DFT results

crystal  space group  case  method  remark  result  measured
ZrTi2V6  C2/m  on the lattice of ZrTi2Nb6  r2SCAN  -  bulk modulus B 56 GPa  -
tetragonal Co2PtPd  P4/mmm, no. 123  FM  LDA  -  V/N 12.5 Å³/atom  -
tetragonal Rh5Fe  P4/mmm, no. 123  -  r2SCAN+SOC  not the ground state  average DOS within approximately ±0.2 eV of the Fermi level 1.223 states/eV per atom; maximum atom-resolved spin moment 3.073 Bohr magnetons; highest atom-resolved orbital moment mL in absolute value 0.058 Bohr magnetons  -
orthorhombic PbWO3  Cmmm, no. 65  -  SevenNet-0 (machine-learned potential)  -  V/N 14.1 Å³/atom  -
orthorhombic CuNiO2  Pmmm, no. 47  uniaxially strained by -0.5% along [010]  HSE06  -  calculated bandgap 0.00 eV  CuNiO2 (phase not stated): band gap 2.4 eV (sol-gel film on p-Si)
cubic Ti4Co3IrBi4  P-43m, no. 215  -  LDA+U  -  V/N 17.5 Å³/atom  -
ZnCd2HgS4  I-42m  -  HSE06  -  calculated minimum direct band gap 1.863 eV; median photon energy hν for optical transitions 6.878 eV  -
rhombohedral Sc2CF2  R-3m, no. 166  +0.75% [11-20]/[0001] shear strain  MGGAC  -  calculated bandgap 1.40 eV  -
orthorhombic C14H9I  Pnma, no. 62  -  HSE06+D3(BJ)  -  calculated minimum direct band gap 3.419 eV; directionally averaged hole effective mass (harmonic mean) 3.402 m_e  -
tetragonal Zr5Zn4Al  P4/mmm, no. 123  -  OFR2  -  ΔHf -0.32 eV atom⁻¹  -
Hg2Pb3S3Se2  Imm2  -  PET-OMat-S (machine-learned potential)  -  lowest ω_opt(Γ) (< 0 if imaginary) -86.82 cm-1  -
CsPdO6Br  P312  +0.75% biaxial strain in the (11-20) plane  PET-OMat-S (machine-learned potential)  -  V/N 17.2 Å³/atom  -
ZnSnO3  R32  -  HSE06@PBE  -  calculated minimum direct band gap 3.058 eV  ZnSnO3 (R-3): optical gap 3.7 eV (at an unstated temperature, by optical absorption)
cubic Rb3CrSe4  I-43m, no. 217  -  r2SCAN  -  average DOS within approximately ±0.2 eV of the Fermi level 0.531 states/eV per atom; spin polarisation in the vicinity of the Fermi level 100 %; maximum atom-resolved spin moment 1.405 Bohr magnetons  -
orthorhombic MgGa2SnN4  Pmm2, no. 25  uniaxial [010] strain of -3.6%, laterally clamped  DD-RSH-CAM  -  calculated bandgap 2.16 eV  -
tetragonal Cu3AsTe4  I-42m, no. 121  +1.5% [110]/[001] shear strain  HSE06  -  calculated bandgap 0.00 eV  -
tetragonal Sr2Pt3LiBi4  P-4m2, no. 115  -  HSE06  -  ΔHf -0.70 eV atom⁻¹  -
hexagonal HfNi6Ge6  P6/mmm, no. 191  biaxially strained by -0.75% in the (0001) plane  GAM  -  calculated bandgap 0.00 eV  -
NbVSe4  Pm  -  rVV10  -  ΔHf -0.72 eV atom⁻¹  -
orthorhombic Cd5HgSTe5  Pmm2, no. 25  -  MACE-MPA-0 (machine-learned potential)  -  V/N 34.8 Å³/atom  -
trigonal Cs2CuNiCl6  P-3m1, no. 164  in the Rb2CuNiCl6 lattice  HSE12s  -  net magnetic moment μ 0.30 μ_B/atom  -
Zr3O  P-31c  on the lattice of Ti3O  r2SCAN  -  nearest-neighbor distance averaged over all atoms 2.126 angstrom; average Zr-site bond length (2 nearest neighbors) 2.128 angstrom  -
orthorhombic TaPt3  Pmmn, no. 59  -  PBEsol  -  bulk modulus B 293 GPa  -
SnGeO4  I41/amd  -  LDA  -  electron effective mass m* 0.17 m_e  -
hexagonal WV3S4Te4  P-6m2, no. 187  -  v2-sregTM  -  calculated bandgap 0.00 eV  -
trigonal Nb3Mn5Co3Al  P3m1, no. 156  -  PBEsol  -  ΔHf -0.26 eV atom⁻¹  -
trigonal As2NbTe3  P-3m1, no. 164  -  MS0  -  average DOS within approximately ±0.4 eV of the Fermi level 0.487 states/eV per atom  -
tetragonal Y5NiSe4  I4/m, no. 87  biaxially strained by +2.4% in the (001) plane  HSE06  -  average DOS within approximately ±0.2 eV of the Fermi level 0.610 states/eV per atom; strain energy 12.91 meV per atom; average of the two in-plane principal stresses (tension taken as positive) 3.308 GPa  -
paraelectric LiNbO3  R-3c  -  SevenNet-l3i5 (machine-learned potential)  -  GH 80.25 GPa; isotropic Young's modulus in the Voigt–Reuss–Hill (VRH) scheme 202.6 GPa; stiffness matrix element C11 254.3 GPa; stiffness matrix element C12 77.85 GPa; stiffness matrix element C13 97.89 GPa; stiffness matrix element C33 224.6 GPa  LiNbO3 (R3c): Young's modulus 170 GPa; LiNbO3 (trigonal, R3c): shear modulus 66.2 GPa (single crystal, 293 K, Hill average of single-crystal constants, adiabatic, resonance)
tetragonal In2CS  I-42d, no. 122  -  PBEsol  doubtful  static dielectric constant ε0 15.0  -
cubic SmAuO3  Pm-3m, no. 221  -  PBEsol  -  density 9.838 g/cc; nearest-neighbor distance averaged over all atoms 2.196 angstrom; lattice parameter a 4.056 angstrom; average Au-site bond length (6 nearest neighbors) 2.028 angstrom  -
hexagonal CsBrF2  P63/mmc, no. 194  -  BLYP  -  lowest ω_opt(Γ) (< 0 if imaginary) 13.64 cm-1  -